Computed values

OFR2 predicts that YScAsTe [R3m] has a volume of 24 Å³ per atom.
optB86b-vdW predicts that Sb2S2Te [R-3m] (-0.75% biaxial strain in the (0001) plane) has an energy relative to the unstrained cell of 0.866 meV/atom and a mean in-plane stress, positive in tension of -0.668 GPa.
HSE06+D3 gives SrOBr [C2/m] (at 6 GPa) a calculated band gap of 4.5 eV.
PBEsol gives Cu2In4SbPTe4 [C222] (remark: without LO-TO splitting) a highest zone-center phonon frequency of 294 cm⁻¹.
As measured, MgSe (Fm-3m) has a bulk modulus of 62.8 GPa (powder, energy-dispersive X-ray diffraction under pressure). PET-OMAD-S (machine-learned potential) predicts that magnesium selenide [Pmmn] has a bulk modulus of 31 GPa.
r2SCAN+D3(BJ) gives ordered CuGaS1.5Te0.5 [P3m1] a density of 4.913 g/cm³, a mean distance to the nearest neighbour of 2.358 Å, a lattice constant a of 3.890 Å, a lattice constant c of 12.65 Å and a mean distance from the Cu site to its 4 nearest neighbours of 2.283 Å.
r²SCAN predicts that HfTiMoNi [P4mm] has a volume of 16 Å³ per atom.
MACE-MPA-0 (machine-learned potential) predicts that La4Ni2Zn2BC [I4/mmm] has a formation energy of -0.2 eV per atom.
PBEsol predicts that Ti2CuIn [P4/mmm] (on the lattice of Ti2PdIn) has a density of states within about 0.2 eV of the Fermi level of 1.256 states/eV per atom, a mean Fermi velocity of 2.887 10⁵ m/s and a spin polarisation near the Fermi level of -4.03 %.
mBEEF predicts that NbMoAs2 [P3m1] (remark: doubtful: it includes the strain energy of another functional's geometry) has a formation energy of -0.5 eV per atom.
PET-OMAD-S (machine-learned potential) gives Ga3AlN2As2 [Cm] a formation energy of -0.3 eV per atom.
As measured, unstrained ZnS (10-layer polytype, P63mc) has a volume of 19.76 Å³/atom (diffraction). Stillinger-Weber (force field) predicts that 10H-ZnS [P63mc] (-1.5% biaxial strain in the (11-20) plane) has a volume of 20 Å³ per atom.
PET-OMAD-S (machine-learned potential) gives ordered Sn0.5Ge0.5As [I-42d] (on the lattice of ZnGeAs2) a lowest optical phonon at the zone centre (negative if imaginary) of -116.4 cm⁻¹.
PBEsol predicts that barium aluminum niobate [Fm-3m] (-2.4% uniaxial strain along [111]) has a lowest optical phonon at the zone centre (negative if imaginary) of 133.1 cm⁻¹, a mean electronic relative permittivity of 4.958, a long-wavelength refractive index (mean over directions) of 2.227 and a birefringence (extraordinary less ordinary index) of -0.012.
r2SCAN+rVV10 gives Ti2N2Se [P-3m1] (remark: doubtful: it includes the strain energy of another functional's geometry) a formation energy of -1.6 eV per atom.
PBEsol+D4 predicts that RbCl2 [I4/mmm] has a volume of 33 Å³ per atom.
PET-OMat-S (machine-learned potential) predicts that Na2H2I3Br [Fmm2] (remark: without LO-TO splitting) has a highest zone-center phonon frequency of 1072 cm⁻¹.
PBEsol gives NbRuN2 [Pmc21] a bulk modulus of 124 GPa.
r²SCAN gives Cd2Hg2ZnSe5 [R3m] (-1.2% biaxial strain in the (10-10) plane) a volume of 28 Å³ per atom.
r²SCAN gives GeSi4C [Imm2] (on the lattice of SnSi4C) (remark: without LO-TO splitting) a highest zone-center phonon frequency of 547 cm⁻¹.
PBEsol gives L12 Ni3Mn [Pm-3m] (on the lattice of Ni3Pd) a lowest optical phonon at the zone centre (negative if imaginary) of 194.9 cm⁻¹.
HSE06 gives ordered BeSiP0.5Sb1.5 [C2] a density of 4.413 g/cm³, a mean distance to the nearest neighbour of 2.306 Å, a lattice constant a of 12.50 Å, a lattice constant b of 5.629 Å, a lattice constant c of 5.616 Å and a β of the conventional cell of 116.4 °.
r²SCAN gives Ga2Al2N3As [P3m1] (remark: without LO-TO splitting) a highest zone-center phonon frequency of 704 cm⁻¹.
PBEsol+DMFT predicts that Fe3GaSi2 [P6/mmm] (+0.8% biaxial strain in the (0001) plane) has a largest lasting moment of a d shell in the paramagnet of 1.075 μB, a largest instantaneous moment of a d shell of 1.935 μB and a mass enhancement of the quasiparticles of 2.752.